Computed values

In the lab, LiGaO2 (Pna21) shows a volume of 10.75 Å³/atom (diffraction). Calculations on beta-lithium metagallate with r2SCAN yield a mean atomic volume of 10.8 Å3/atom. With PBE, we obtain for V₂H (divanadium hydride) (space group C2/m) (+2% (001) biaxial strain) a mean atomic volume of 9.9 Å3/atom.